Simulation summary

According to r²SCAN, MnN (space group I4/mmm) has a volume of 9 Å³ per atom. At the PBE0 level, stishovite (SiO2) shows a theoretical band gap of 8.5 eV. Experiment gives it an optical gap of 8.75 eV (single crystal, 290 K, optical absorption threshold). At the vdW-DF-C09 level, Ge4TeF6 (space group R3) (remark: doubtful) shows a hole mass (harmonic mean over directions) of 0.431 m_e. According to QSGW, MgZrS2 (space group P6_3/mmc) has a theoretical band gap of 1.0 eV. According to HSE, Ta3NbRu2 (space group C2/m) has a theoretical band gap of 0.0 eV. At the HSE12s level, Mo4ZrN4 (space group I4/m) shows a theoretical band gap of 0.0 eV. According to TASK, Ir3CuAl4 (space group P4/mmm) has a density of states within about 0.4 eV of the Fermi level of 0.175 states/eV per atom. According to DD-PBE0, VF5 (space group P4/n) has a theoretical band gap of 7.5 eV.